Computed values

With SOGGA, we obtain for a neutral interstitial C atom in CaPt₂AlSi (space group P4/nmm, no. 129) (30-atom cell, μi = μi(pure element)) (remark: doubtful: it includes the strain energy of another functional's geometry) a formation energy E_f of 1.94 eV.
Calculations on a (1 1 0)-oriented surface of La₂O (space group P4/mmm, no. 123) (thickness t = 10.2 Å) with r²SCAN+SOC (remark: doubtful: it includes the strain energy of another functional's geometry) yield a surface energy σ of 0.70 J m⁻².
Measurements on undoped MgGeO3 (Pbca) find an optical gap of 5.68 eV (polycrystal, 295 K, diffuse reflectance). With DSH, we obtain for Pb substituting for Mg in post-perovskite MgGeO3 (space group Cmcm) (1 in 6) a calculated widest band gap in the vicinity of the Fermi level of 3.665 eV and a calculated energy gap between occupied and unoccupied states of 3.665 eV.
Calculations on CuAg₂Sn₃Sb₃ (space group R3, no. 146) with r²SCAN+rVV10 yield a density of 7.764 g cm⁻³, an average distance from each atom to its closest neighbor of 2.703 angstrom, an a of 7.139 angstrom, a lattice parameter c of 14.55 angstrom, an average distance between Cu and its 6 nearest neighbours of 2.671 angstrom and an average distance between Ag and its 6 nearest neighbours of 2.861 angstrom.
Calculations on Ga substituting for Ni in Co2Pd3Ni (space group Cm) (1 in 6) with HSE06 yield a density of states N(E) averaged over approximately EF ± 0.4 eV of 0.341 states/eV per atom and a spin polarisation near the Fermi level of -31.04 %.
Calculations on a 2D sheet of ordered Zr₀.₅Ti₀.₅S₂ with HSE12s yield an ionisation energy of 6.87 eV.
Calculations on a Pt-for-Co substitution in CoAl₁₁ (space group P-3m1, no. 164) (1-in-4 replacement) with PBEsol yield a substitution energy E_sub of -0.94 eV.
Experimentally, PdF4 (Fdd2) has a volume of 12.57 Å³/atom (diffraction). Calculations on PdF₄ (palladium tetrafluoride) (space group I4₁md, no. 109) with HSE06 yield a volume of 13.0 Å3/atom.
Calculations on a (1 1 0)-oriented surface of YScAuAg (space group P4mm, no. 99) (thickness t = 9.7 Å) with r²SCAN+SOC yield a density of states N(E) averaged over approximately EF ± 0.2 eV of 0.817 states/eV per atom.
With OFR2, we obtain for a Si-for-Ga substitution in CoGaSn (space group F-43m, no. 216) (1-in-8 replacement) a density of states N(E) averaged over approximately EF ± 0.4 eV of 0.678 states/eV per atom.
With mBEEF, we obtain for a Sb-for-Au substitution in L12 Au₃Cu (1-in-24 replacement) (remark: doubtful) a density of states N(E) averaged over approximately EF ± 0.4 eV of 0.314 states/eV per atom.
With LDA, we obtain for TiSn3NbS10 (space group P3m1) a density of states N(E) averaged over approximately EF ± 0.4 eV of 0.234 states/eV per atom.